DFT results

When HfGeSe4 (space group I41/a) (+1.2% uniaxial strain along [100]) is calculated with SevenNet-0 (machine-learned potential), the mean atomic volume is 23.3 Å³/atom. We ran HSE on PbTi5 (space group Cmmm, #65) and found that its mean atomic volume is 18.1 Å³/atom. We ran HSE on RhBaPO6 (space group P312, #149) and found that its mean atomic volume is 13.3 Å³/atom. When Ge3Si11 (space group R3m, #160) is calculated with GFN1-xTB (tight binding), the mean atomic volume is 22.4 Å³/atom. When ZnCuNiSr (space group R3m, #160) is calculated with r2SCAN+rVV10, the mean atomic volume is 19.6 Å³/atom. We ran TM on Al3NPAs (space group P3m1, #156) and found that its mean atomic volume is 17.4 Å³/atom. When InMg2N (space group R-3m, #166) is calculated with HSE, the mean atomic volume is 17.1 Å³/atom. When TiAl2 (space group Cmmm) is calculated with PET-OMat-S (machine-learned potential), the mean atomic volume is 15.9 Å³/atom. Experimentally, it has a volume of 16.09 Å³/atom (diffraction). We ran GGA-PBEsol on MgHgSi2As4 (space group I-4) and found that its mean atomic volume is 23.5 Å³/atom. When InBr2Cl (space group P1) is calculated with rVV10, the mean atomic volume is 30.0 Å³/atom. When ZnRh4Mg2Si (space group P4/mmm, #123) is calculated with MACE-MPA-0 (machine-learned potential), the mean atomic volume is 14.0 Å³/atom. When MgZnO2 (space group P63mc) (at 3 GPa) is calculated with PET-MAD-S 1.6 (machine-learned potential), the mean atomic volume is 11.6 Å³/atom. When ZnNaCsO2 (space group C2/c, #15) is calculated with r2SCAN-L, the mean atomic volume is 16.6 Å³/atom. We ran BEEF-vdW on PtSbSe (space group Pmn21) and found that its mean atomic volume is 23.6 Å³/atom. When Bi2BeCs4 (space group R-3m, #166) is calculated with HSE, the mean atomic volume is 53.3 Å³/atom. We ran GGA-PBEsol on ordered Mg0.75Zn0.25O (space group R-3m, #166) and found that its mean atomic volume is 9.4 Å³/atom. We ran HSE on Pt5Pd (space group C2/m, #12) and found that its mean atomic volume is 15.1 Å³/atom. We ran r²SCAN on PdTaGe (space group P-62m, #189) and found that its mean atomic volume is 15.7 Å³/atom. When Y2C electride (+0.8% isotropic strain within the (0001) plane) is calculated with PET-OMAD-S (machine-learned potential), the mean atomic volume is 22.5 Å³/atom. When unstrained Y2C (R-3m) is measured, the volume is 22.71 Å³/atom (diffraction). When Ge2NiH6 (space group P-3m1, #164) is calculated with rVV10, the mean atomic volume is 10.1 Å³/atom. We ran GGA-PBEsol on RbNaAsH (space group P3m1) and found that its mean atomic volume is 25.6 Å³/atom. We ran GGA-PBEsol on CaMg3O4 (space group Cmmm, #65) and found that its mean atomic volume is 10.5 Å³/atom. We ran r²SCAN on In4CdP4Se (space group R3m, #160) and found that its mean atomic volume is 26.3 Å³/atom. We ran LAK on ZnAgTi (space group P-6m2, #187) and found that its mean atomic volume is 16.9 Å³/atom. We ran optB88-vdW on C5H3ClN2O2 (space group P1, #1) (pressurized to 4 GPa) and found that its mean atomic volume is 9.5 Å³/atom. Experimentally, C5H3ClN2O2 (P1) at ambient pressure has a volume of 11.50 Å³/atom (100 K, diffraction). When ordered Sn0.125Si0.875 (space group P-4m2, #115) (+1% isotropic strain within the (001) plane) is calculated with PET-MAD-S 1.6 (machine-learned potential), the mean atomic volume is 22.0 Å³/atom. When Zr3Mg (space group I4/mmm, #139) is calculated with DFT-LDA, the mean atomic volume is 21.0 Å³/atom. When KCN (space group Pnma) is calculated with r2SCAN+D4, the mean atomic volume is 38.9 Å³/atom. We ran r2SCAN+rVV10 on GeSi3 (space group R-3m) and found that its mean atomic volume is 20.6 Å³/atom. We ran SOGGA on CuSi2P3 (space group Imm2, #44) (pressurized to 12 GPa) and found that its mean atomic volume is 16.0 Å³/atom. When Al2Se5 (space group I4/m, #87) (+0.5% isotropic strain within the (001) plane) is calculated with PBEsol+D3(BJ)-ATM, the mean atomic volume is 22.4 Å³/atom. When Mg6SeSTe4 (space group C2/m, #12) is calculated with GGA-PBEsol, the mean atomic volume is 23.4 Å³/atom.